crystal  space group  system  functional  remark  result  expt.
Mg2CdIn2SiO8  Cm  -0.8% biaxial strain in the (001) plane  PBE  doubtful  direction-averaged hole mass mh (harmonic mean) 2.144 m₀  -
anatase TiO2  I41/amd  -  PBE  -  electron band mass 0.58 m₀  electron mass = 1 m_e (anatase, smallest effective mass, slightly oxygen-deficient)
Mg₂C₂O₃Se₃  C2, No. 5  -  r2SCAN  doubtful  direction-averaged hole mass mh (harmonic mean) 1.175 m₀  -
Zn₅MgO₆  P3m1, No. 156  +2% biaxial strain in the (0001) plane, other dimensions held  PET-OMAD-S (machine-learned potential)  -  strain energy 9.068 meV/atom; mean biaxial stress (tension positive) 5.916 GPa  -
14H-SiC  P3m1  +3% biaxial strain in the (10-10) plane  GFN1-xTB (tight binding)  -  calculated minimum direct band gap 2.792 eV  unstrained SiC (3C, F-43m): smallest direct gap = 6.0 eV (298 K)
Sr₂SbNbO₆  Pmm2, No. 25  -  PBE  -  formation enthalpy -2.40 eV/atom  -
CuAl2-type NiZr₂  -  +1.5% biaxial strain in the (100) plane  PBEsol  -  cell volume per atom 17.9 Å³/atom  unstrained NiZr2 (I4/mcm): volume = 18.32 Å³/atom (diffraction)
Hf₂ScCsO₆  P4/mmm, No. 123  -  MACE-MPA-0 (machine-learned potential)  without LO-TO splitting  maximum zone-center phonon frequency (no LO-TO splitting) 841 cm-1  -
LuLa₃O₆  Cm, No. 8  -  PBE  -  calculated VBM–CBM gap 3.91 eV  -
Ba2TiSnO6  Fm-3m  -  PBEsol  -  a-axis length 8.094 Å; ρ_calc 6.729 g/cm³; mean NN distance 2.160 Å  -
SnZnSc₂O₆  P-6m2, No. 187  at 8 GPa  HSE06  -  calculated minimum direct band gap 1.890 eV  -
Ga2AsSb  R3m  -  PBE  -  cell volume per atom 26.8 Å³/atom  -
YScV2Si4S4  I4mm  +1.6% biaxial strain in the (001) plane  r2SCAN  -  cell volume per atom 16.4 Å³/atom  -
SnGeN₂  Ima2, No. 46  -2.25% biaxial strain in the (001) plane  PET-OMAD-S (machine-learned potential)  -  cell volume per atom 13.4 Å³/atom  -
MoSnS₄  P3m1, No. 156  -  rev-vdW-DF2  -  cell volume per atom 20.4 Å³/atom  -
WMo₃S₈  Imm2, No. 44  +1.5% biaxial strain in the (010) plane  PBE+D3(BJ)  doubtful  electron band mass 0.64 m₀  -
NbTiCN  Cm, No. 8  -  r2SCAN  -  formation enthalpy -1.27 eV/atom  -
SnPbCa₂O₆  I4/m, No. 87  -  PBE  -  electron band mass 0.19 m₀  -
HgFe₃Cs₄F₁₂  R-3m, No. 166  -  PBE+U  -  formation enthalpy -2.63 eV/atom  -
silver  -  -  LDA  -  cell volume per atom 16.3 Å³/atom  volume = 17.06 Å³/atom (diffraction)
4H-zinc sulfide  -  -4.5% biaxial strain in the (0001) plane  PBE  -  a-axis length 3.675 Å; lattice constant c 12.95 Å; ρ_calc 4.274 g/cm³; mean NN distance 2.305 Å; minimum distance from Zn to its nearest neighbors 2.305 Å; maximum distance from Zn to its first-shell neighbors 2.337 Å  unstrained ZnS (4H, P63mc): a = 3.82, c = 12.48 Å; unstrained ZnS (wurtzite, P63mc): density = 4.0859 g/cm³ (298 K, X-ray diffraction)
SnCoMgO₄  Pnma, No. 62  -  PBE+U  -  formation enthalpy -2.02 eV/atom  -
NbYSe₂Te₂  P-6m2, No. 187  -  r2SCAN+SOC  -  density of states N(E) averaged over approximately EF ± 0.2 eV 0.889 states/eV per atom  -
NbTaN₂  P-6m2, No. 187  +2% uniaxial strain along [0001], other dimensions held  PBE  -  mean NN distance 2.252 Å; minimum distance from N to its nearest neighbors 2.250 Å; maximum distance from N to its first-shell neighbors 2.256 Å  -